DFT results

[HSE06@PBE] In2SbI in P6_3mc, no. 186, atomically thin sheet, N = 2 layers: calculated bandgap energy = 0.98 eV
[PBE+D3] rock-salt SiC in Fm-3m, no. 225, (001)-oriented surface, t_film = 12.2 Å: calculated bandgap energy = 0.00 eV; vs measured: bulk SiC (4H, P63mc): band gap 3.25 eV (300 K)
[HSE06] AlN in Fm-3m: calculated bandgap energy = 6.04 eV; vs measured: AlN (2H, P63mc): band gap 6.2 eV (direct)
[HSE06@PBE] Sb2SSeI2 in Pmc2_1, no. 26, atomically thin sheet, N = 2 layers: calculated bandgap energy = 2.12 eV
[HSE06@PBE] Al12P9SbAs2 in Cm, no. 8: calculated bandgap energy = 1.62 eV
[HSE06@PBE] orthorhombic SnSe in Pnma, no. 62, atomically thin sheet, N = 3 layers: calculated bandgap energy = 1.14 eV; vs measured: SnSe (alpha phase, Pnma): band gap 1.4 eV (few layers, film, 6 layers, 4.2 K, scanning tunneling spectroscopy)
[PBE] BaFe2P2O8 in P-1, no. 2 (remark: doubtful: the gap is so narrow that the bands may be crossed or inverted): calculated bandgap energy = 0.07 eV; vs measured: BaFe2P2O8 (R-3): optical gap 1.5 eV (optical spectroscopy)
[r2SCAN] Ba3LaAs2 in Immm, no. 71, (100)-oriented surface, t_film = 7.0 Å: calculated bandgap energy = 0.00 eV
[HSE06@PBE] Y2Ga2AlInN6 in P1: calculated bandgap energy = 3.22 eV
[PBE] RhCo in R-3m, (10-11) surface, 6.7 Å film: calculated bandgap energy = 0.00 eV
[HSE03] SnS in Pnma, no. 62: calculated bandgap energy = 0.87 eV; vs measured: band gap 1.09 eV (orthorhombic (GeS-type, Pnma), single crystal, 300 K, optical absorption)
[SCAN] Hf3Sn3N8 in R-3m, no. 166: calculated bandgap energy = 0.54 eV
[HSE06] ZnTe, (110)-oriented surface, t_film = 6.5 Å: calculated bandgap energy = 2.46 eV; vs measured: bulk ZnTe (F-43m): band gap 2.26 eV (bulk)
[LDA] EuGe2-type CaSi2 in P-3m1, no. 164, (11-20)-oriented surface, t_film = 7.7 Å: calculated bandgap energy = 0.00 eV; vs measured: bulk CaSi2 (6-layer polytype, R-3m): band gap 0 eV (metallic, no gap)
[HSE06] Ca4Sb2Se in P-6m2, no. 187, (11-20)-oriented surface, t_film = 12.4 Å: calculated bandgap energy = 1.42 eV
[HSE06@PBE] ZrGeTe4 in Cmc2_1, no. 36, (110)-oriented surface, t_film = 7.7 Å: calculated bandgap energy = 0.98 eV; vs measured: bulk ZrGeTe4 (Cmc21): band gap 0.5 eV (photoresponse onset)
[GW (G0W0@PBEsol)] scheelite-type PbWO4 in I41/a: calculated bandgap energy = 4.70 eV; vs measured: optical gap 4.2 eV (room-temperature reflectance maximum)
[PBEsol] SnBi in I-4m2, no. 119, (100)-oriented surface, t_film = 15.5 Å: calculated bandgap energy = 0.00 eV
[PBE] Ga2BAs3 in P3m1, (11-20) surface, 7.7 Å film: calculated bandgap energy = 0.78 eV
[PBEsol] ScInN2 in I4_1/amd, no. 141, (001)-oriented surface, t_film = 9.1 Å: calculated bandgap energy = 0.23 eV
[PBE+D3] AlB2P3 in P3m1, no. 156, (11-20)-oriented surface, t_film = 3.4 Å: calculated bandgap energy = 1.53 eV
[HSE06@PBE] Al3PAsSb in Cm, no. 8: calculated bandgap energy = 1.48 eV
[HSE06] gamma-P3N5 in Imm2, (100) surface, 3.9 Å film: calculated bandgap energy = 0.53 eV; vs measured: P3N5 (amorphous): optical gap 5.1 eV (film, approximate value)
[vdW-DF-cx] TiN in I4/mmm: calculated bandgap energy = 0.00 eV; vs measured: TiN (phase not stated): band gap 0 eV (metallic, no gap)
[r2SCAN] PbGeSi6C6Sn2 in Pm, no. 6: calculated bandgap energy = 0.00 eV
[PBEsol] GaAlO3 in R3c, no. 161, (11-20)-oriented surface, t_film = 7.3 Å: calculated bandgap energy = 2.27 eV; vs measured: GaAlO3 (alloy, R-3c): band gap 6.45 eV (film, XPS energy-loss onset)
[LDA] In4AlP5 in R3m, no. 160, (11-20)-oriented surface, t_film = 8.2 Å: calculated bandgap energy = 1.30 eV; vs measured: Al0.2In0.8P (P63mc): band gap 1.8 eV (nanostructure, 300 K, broad cathodoluminescence peak assigned to the shell)
[LDA] AgAlCl4 in C2/m, sheet, 1 layer: calculated bandgap energy = 3.04 eV
[revTPSS] In3NPAs in Imm2, no. 44, (100)-oriented surface, t_film = 4.0 Å: calculated bandgap energy = 0.45 eV
[r2SCAN] CdZnS2 in R3m, (11-20) surface, 5.9 Å film: calculated bandgap energy = 2.46 eV
[BLYP] Ni2GeSi in Pmc21, (010) surface, 16.9 Å film: calculated bandgap energy = 0.00 eV
[revPBE] Mn3CoPt2Ni2 in C2/m, no. 12: calculated bandgap energy = 0.00 eV